With HSE06, we obtain for triclinic GeSiTe₃ [P1̄] a computed band gap of 1.82 eV.
With r2SCAN+rVV10, we obtain for monoclinic Ag₂PS₃ [P2₁/c] a computed band gap of 2.13 eV.
With HSE06+D3, we obtain for tetragonal Pb₁₈PdTiO₂₂ [I4] a computed band gap of 2.22 eV.
Calculations on trigonal Li₂CeCl₆ [P3̄1m] with HSE06 yield a computed band gap of 3.21 eV.
With HSE06, we obtain for verbeekite (PdSe₂) a computed band gap of 0.70 eV. In the lab, PdSe2 (layered pentagonal, Pbca) shows a band gap of 0.5 eV (optical transmission and reflection).
With DD-r2SCANH with spin-orbit coupling, we obtain for monoclinic BiAl(BO₃)₂ [C2] a computed band gap of 6.92 eV.
Calculations on cubic Mg₆ZrS₈ [Fm3̄m] with HSE06 yield a computed band gap of 3.00 eV.
With r2SCANh, we obtain for tetragonal ordered Mg₀.₅Hg₀.₅S [P4̄m2] a computed band gap of 2.10 eV.
With HSE06, we obtain for tetragonal MnGa₂Se₄ [I4̄] a computed band gap of 2.70 eV. Experiment gives MnGa2Se4 (I-4) an optical gap of 2.5 eV (at 298 K, from a Tauc plot of absorption, on a single crystal).
With r2SCAN+D4, we obtain for GeAs2Se4 [R-3m] a computed band gap of 0.65 eV.
With r2SCAN, we obtain for cubic Hf₆Co₇Ga₁₆ [Fm3̄m] a computed band gap of 0.00 eV.
With HSE06, we obtain for BaGa2As2 [P2/m] a computed band gap of 0.53 eV.
With HSE06, we obtain for monoclinic Sn₂O₃ [P2₁/c] a computed band gap of 2.60 eV.
With HSE06, we obtain for monoclinic In₃BiTe [P2₁/m] a computed band gap of 0.00 eV.
With optB86b-vdW, we obtain for tsumoite (BiTe) a computed band gap of 0.00 eV.
Calculations on rhombohedral Tl₂GeTeO₆ [R3] with an optimally tuned hybrid with spin-orbit coupling yield a computed band gap of 3.97 eV.
Calculations on Sm3SbO3 [C2/m] with HSE06 (remark: 4f levels left out) yield a computed band gap of 1.05 eV.
With r2SCAN, we obtain for orthorhombic WSiO₅ [Pnma] a computed band gap of 2.37 eV.
Calculations on tetragonal AgZn₂GaS₄ [I4̄2m] with HSE06 yield a computed band gap of 2.65 eV.
Calculations on orthorhombic BaNd₂CoO₅ [Immm] with r2SCAN (remark: 4f levels left out) yield a computed band gap of 1.34 eV.
With PBEsol, we obtain for tetragonal TaNb₄C₄ [I4/m] a computed band gap of 0.00 eV.
With r2SCAN+rVV10, we obtain for chalcopyrite CdSiAs₂ a computed band gap of 1.13 eV. Experiment gives it a band gap of 1.6 eV.
With HSE06, we obtain for Mg7Ta16SbO48 [Fmmm] a computed band gap of 0.00 eV.
Calculations on alpha-LiAlO₂ [R3̄m] with HSE06 yield a computed band gap of 8.47 eV.